Calculated properties

formula; symmetry; case; functional; remark; volume [Å³/atom]; lab value
ordered Sn0.5Si1.5GeC; Cm; -; GGA-PBEsol; -; 17; -
ordered In0.5Ga0.5P0.5As0.5; R3m; -; PBE+D3(BJ); -; 24; -
Ba2CrFeO5; Cc; -; PBE+U; -; 16; -
ordered GaTe0.5Se0.5; P3m1; -; PBEsol+D3; -; 27; -
AlB5N5P; P3m1; under 4 GPa; PBE+D3(BJ); -; 9; -
ZnNaO4; P2/m; -; LDA; -; 10; -
MgZnAs2O7; C2; C2 order with 33% unlike pairs; GGA-PBEsol; doubtful: the cells may differ in a second way, such as a distortion that only some of them made, so their differences needn't come from the stated change; 12; -
ScLaP; I4/mmm; -; PET-OMAD-S (machine-learned potential); -; 23; -
Ni3PdSi4; Pm; -; MACE-MPA-0 (machine-learned potential); -; 13; -
NaTl-type LiZn; Fd-3m; -; GGA-PBEsol; doubtful; 14; volume = 15.14 Å³/atom (diffraction)
AlIn2P2As; P3m1; (0001) plane strained biaxially by +1.5%; SevenNet-0 (machine-learned potential); -; 26; -
Mn3Er2Sb3O14; C2/m; -; PBE+U; -; 12; -
SnGe4Si; P3m1; -; GGA-PBE; -; 25; -
HgMgTe2; R3m; -; GGA-PBEsol; -; 34; -
ordered Al0.25In0.5Ga0.25As; P-42m; -; SevenNet-l3i5 (machine-learned potential); -; 27; -
HfTiZr2O8; I-42m; -; GGA-PBEsol; -; 11; -
K2NiF4-type dicalcium silicate; -; -; r²SCAN; -; 11; Ca2SiO4 (P21/c): volume = 12.32 Å³/atom (diffraction)
W3K2O9; P-3m1; -; PET-OMAD-S (machine-learned potential); -; 13; -
NbSi7C4Ge4; P3m1; -; PET-OMAD-S (machine-learned potential); -; 15; -
Ga2AlN3; P3m1; -; PET-OMat-S (machine-learned potential); -; 11; -
Zr4CuLiSb6; I-42m; -3% [110] uniaxial strain; GGA-PBEsol; -; 22; -
gallium phosphate; I-4; -; r²SCAN; -; 15; GaPO4 (P3121): volume = 12.60 Å³/atom (173 K, diffraction)
AgCo; P-6m2; without spin polarization; GGA-PBEsol; -; 13; -
AlRu2Ta; P4/mmm; -1.5% [100] uniaxial strain; GGA-PBE; -; 15; -